Simulation summary

Zr5C2N3 in C2/m was studied in revPBE, where its computed band gap equals 0.00 eV. Within GFN1-xTB (tight binding), monoclinic CoNiSi4 in C2/m ((001)-plane biaxial strain: +3%) is found to have an atomic volume of 14.5 A^3/atom. Within PBE+D3(BJ), monoclinic S3SeW2 in Cm (at 1 GPa) is found to have a computed lowest direct band-gap energy E_dir of 1.491 eV. Within HSE03, tetragonal N2ScY in P4/mmm is found to have a computed lowest direct band-gap energy E_dir of 0.756 eV. trigonal C3Si2Ta in P3m1 was studied in SevenNet-l3i5 (machine-learned potential), where its bulk modulus B equals 203 GPa. tetragonal O5SbTa in I4mm (at 2.5 GPa) was studied in GGA-PBEsol, where its dilatation ΔV/V equals -2.007 %. Within r²SCAN, monoclinic GePt2Si in P21 is found to have a density of states within about 0.2 eV of the Fermi energy of 0.274 states/eV per atom. trigonal Cu2O4SnZn in P-3m1 ((0001)-plane biaxial strain: +0.75%) was studied in rigid-ion Morse (force field), where its atomic volume equals 13.4 A^3/atom. Within GGA-PBE, rhombohedral GeHf2O8Zr in R3m is found to have a heat of formation of -2.73 eV per atom. Within GGA-PBEsol, hawleyite (cadmium(II) sulfide) (at 1 GPa) is found to have an atomic volume of 24.4 A^3/atom. Measurements on CdS (F-43m) at ambient pressure find a volume of 24.81 Å³/atom (diffraction). tetragonal AgCuLiS2 in I-4m2 (at 8 GPa) was studied in GGA-PBEsol, where its density of states within about 0.2 eV of the Fermi energy equals 0.514 states/eV per atom. Within RPBE, alpha-ThSi2-type strontium disilicide ((110)-plane biaxial strain: -3%) is found to have a density of states within about 0.2 eV of the Fermi energy of 0.314 states/eV per atom, an energy relative to the unstrained structure of 17.39 meV per atom and a ⟨σ∥⟩ (tension positive) of -4.131 GPa. orthorhombic AlGa2P3 in Cmc21 ((100)-plane biaxial strain: +1.6%) was studied in GFN1-xTB (tight binding), where its energy relative to the unstrained structure equals 4.925 meV per atom and its ⟨σ∥⟩ (tension positive) equals 2.206 GPa. Within SevenNet-l3i5 (machine-learned potential), tetragonal Ca3O4Zn in P4/mmm is found to have an elastic modulus C44 of 68.80 GPa, a Hill-averaged Poisson ratio of 0.243, a polycrystalline longitudinal sound velocity of 7.130 km s⁻¹, a transverse acoustic velocity vT in polycrystalline form of 4.154 km s⁻¹ and a Debye temperature from elastic wave velocities of 580.4 K. Within r²SCAN, tetragonal copper indium diselenide (CuInSe2) in P-4m2 ((001)-plane biaxial strain: -1%) is found to have a strain perpendicular to the (001) plane of 1.327 %. Within GGA-PBEsol, orthorhombic diplatinum silicide (Pt2Si) in Pnma is found to have a density of states within about 0.4 eV of the Fermi energy of 0.151 states/eV per atom. CaZn3O4 in Amm2 (-2% biaxial strain in the (010) plane) was studied in LDA (remark: doubtful), where its harmonic average of the effective mass of holes over crystal directions equals 1.028 m0. Within GGA-PBEsol, rhombohedral MnNi2Pd in R3m (remark: not the ground state) is found to have a density of 9.839 g/cm³, an average nearest-neighbor distance of 2.478 angstrom, a length of lattice vector a of 2.570 angstrom, a lattice constant c of 24.67 angstrom and an average nearest-neighbor distance at the 12-coordinate Mn site of 2.550 angstrom. Zn2Hg2S3Se in R3m was studied in MACE-MPA-0 (machine-learned potential), where its Hill shear modulus equals 20.09 GPa, its Hill-averaged Young's modulus equals 53.65 GPa, its elastic modulus C11 equals 83.44 GPa, its elastic modulus C12 equals 38.26 GPa, its elastic modulus C13 equals 34.86 GPa and its elastic modulus C33 equals 106.9 GPa. Within SevenNet-0 (machine-learned potential), cubic AuNa3O in Pm-3m is found to have an atomic volume of 20.0 A^3/atom. cubic NiW3 in Fm-3m was studied in EAM (force field), where its atomic volume equals 15.1 A^3/atom. BiVO4 in Cmmm was studied in GGA-PBEsol (remark: doubtful), where its density of states within about 0.2 eV of the Fermi energy equals 0.099 states/eV per atom. Within r²SCAN, trigonal Bi4Cr3Ni in P-3m1 is found to have an atomic volume of 22.6 A^3/atom. tetragonal Ge2LaPd2 in I4/mmm (uniaxial strain ∥ [100]: +3%) was studied in GGA-PBE, where its computed band gap equals 0.00 eV. As measured, unstrained Ge2LaPd2 (I4/mmm) has a band gap of 0 eV (a metal, no gap).